[LAK] Nb-Ru-Fe-In compound NbRuFeIn (F-43m), +1.5% biaxial strain parallel to (001): volume = 16 Å³ per atom
[DFT-PBEsol] hafnium molybdenum silicide Hf2MoSi2 (C2/m): formation energy = -0.7 eV per atom
[hybrid DFT (HSE06)] CoMnCl3I (P1) (remark: not the ground state): largest spin moment on one atom = 4.524 μB
[SevenNet-l3i5 (machine-learned potential)] potassium cobalt fluoride KCoF3 (P4/mmm), under uniaxial strain of -0.75% in the [001] direction: volume = 14 Å³ per atom; vs measured: unstrained KCoF3 (Pm-3m): volume 13.49 Å³/atom (diffraction)
[HSE12s] AuLa2LiO2S2 (P-4m2): volume = 18 Å³ per atom
[DFT-PBEsol] indium gallium arsenide In2GaAs3 (C2/m), 3 GPa: longest distance from In to its first shell of neighbours = 3.188 Å, change in volume = -4.568 %
[PBEsol+SOC] Fe2AgS4 (Fd-3m) (remark: not the ground state): magnetic moment = 0.4 μB per atom
[DFT-PBEsol] Mg2HgBeTe4 (P3m1): hole mass (harmonic mean over directions) = 0.218 m_e, median energy of the optical transitions = 4.376 eV